formula  space group  system  functional  calculated minimum direct band gap [eV]  experiment
trigonal ordered Mg₀.₅Cd₀.₅Te  P3m1  under biaxial strain of +1.5% in the (0001) plane  GW (G₀W₀@PBEsol)  2.074  -
trigonal BiCuP₂Se₆  P3̄1c  under uniaxial strain of +1.5% in the [112̄0] direction  HSE  1.532  unstrained BiCuP2Se6 (P-31c): band gap 1.2 eV (powder, 295 K, diffuse reflectance)